First-principles data

Q: What does HSE06+D3 give for InYSeS₂ (Cm, no. 8)?
A: The atomic volume is 27 Å³/atom.

Q: What does EAM (force field) give for NiPd₂CoFe₄ (P4mm, no. 99) (remark: doubtful: it relaxed to a cell whose proportions differ from the given one's by over 8%)?
A: The atomic volume is 12 Å³/atom.

Task: estimate the GGA-PBEsol result for Sc4RhPt2Zn (R-3m).
Answer: atomic volume 17 Å³/atom

Q: What does r2SCAN meta-GGA give for In₂MgAs₂ (P6₃/mmc, no. 194)?
A: The atomic volume is 25 Å³/atom.

Q: What does GGA-PBEsol give for AlCu₃ (P6₃/mmc, no. 194)?
A: The atomic volume is 12 Å³/atom.

Task: estimate the GGA-PBEsol result for Zn₃Zr₂ (Fdd2, no. 43).
Answer: atomic volume 17 Å³/atom

Task: estimate the HSE06 hybrid DFT result for KBr (R3m).
Answer: atomic volume 37 Å³/atom
When KBr (Fm-3m) is measured, the volume is 35.69 Å³/atom (diffraction).

Task: estimate the HSE06 hybrid DFT result for CuAuLu₂ (Pmc2₁, no. 26).
Answer: atomic volume 22 Å³/atom

Q: What does PET-OMAD-S (machine-learned potential) give for ZrTe2 (C2/m)?
A: The atomic volume is 26 Å³/atom.

Task: estimate the rVV10 result for TiV2Se6 (C2/m).
Answer: atomic volume 22 Å³/atom

Task: estimate the r2SCAN meta-GGA result for Cr₅MgTe₆Se₂ (R3m, no. 160).
Answer: atomic volume 26 Å³/atom

Q: What does r2SCAN+D3(BJ) give for GaAl₃Te₂Se₂ (Cm, no. 8)?
A: The atomic volume is 28 Å³/atom.

Task: estimate the GGA-PBEsol result for CdPbOCl₂ (P2₁/c, no. 14).
Answer: atomic volume 22 Å³/atom

Task: estimate the r2SCAN meta-GGA result for CaYSe2F (P4/nmm).
Answer: atomic volume 23 Å³/atom

Task: estimate the r2SCAN meta-GGA result for ordered Hf₀.₅Ti₁.₅Sn (Amm2, no. 38).
Answer: atomic volume 19 Å³/atom

Q: What does PET-OMat-S (machine-learned potential) give for Hg2ZnS3 (Cmc21)?
A: The atomic volume is 24 Å³/atom.

Task: estimate the r2SCAN meta-GGA result for potassium hexafluorouranate(IV) (P6̄2m, no. 189).
Answer: atomic volume 15 Å³/atom
Experiment gives it a volume of 15.49 Å³/atom (diffraction).

Task: estimate the GGA-PBEsol result for Sn₄Cu₄Pt₃NiSc₄ (P4̄3m, no. 215).
Answer: atomic volume 16 Å³/atom

Q: What does r2SCAN+D3(BJ)-ATM give for V₂ScB₆ (P6/mmm, no. 191)?
A: The atomic volume is 8 Å³/atom.

Q: What does rVV10 give for PbGeSn₂Se₃Te (Amm2, no. 38)?
A: The atomic volume is 29 Å³/atom.

Task: estimate the r2SCAN meta-GGA result for Al₇CdSr₂ (P4̄m2, no. 115).
Answer: atomic volume 23 Å³/atom

Q: What does r2SCAN meta-GGA give for V₃Ti (P4/nmm, no. 129)?
A: The atomic volume is 14 Å³/atom.

Task: estimate the r2SCAN+D3(BJ) result for niobium(IV) fluoride (I4/mmm, no. 139).
Answer: atomic volume 13 Å³/atom

Task: estimate the vdW-DF2 result for SnBeSb₂ (I4̄2d, no. 122).
Answer: atomic volume 31 Å³/atom

Q: What does PET-OMat-S (machine-learned potential) give for Ni₉Mn₃Pd₂Fe (Imm2, no. 44)?
A: The atomic volume is 12 Å³/atom.

Task: estimate the PET-MAD-S 1.6 (machine-learned potential) result for Ca₂PbSrBa₄Se₆S₂ (P1, no. 1).
Answer: atomic volume 31 Å³/atom

Q: What does r2SCAN+SOC give for GaAl₄Pt (P4/mmm, no. 123)?
A: The atomic volume is 18 Å³/atom.

Task: estimate the HSE06 hybrid DFT result for Sn7Si5 (Cm).
Answer: atomic volume 31 Å³/atom

Task: estimate the r2SCAN+D3(BJ) result for BaSb2O4 (C2/m).
Answer: atomic volume 21 Å³/atom

Task: estimate the rigid-ion Morse (force field) result for strontium titanium trioxide (R3̄, no. 148).
Answer: atomic volume 14 Å³/atom
Measurements on SrTiO3 (Pm-3m) find a volume of 11.91 Å³/atom (diffraction).

Task: estimate the r2SCAN meta-GGA result for BaLaTe2 (R-3m).
Answer: atomic volume 38 Å³/atom

Q: What does PET-MAD-S 1.6 (machine-learned potential) give for Mo₃Hf (Immm, no. 71)?
A: The atomic volume is 17 Å³/atom.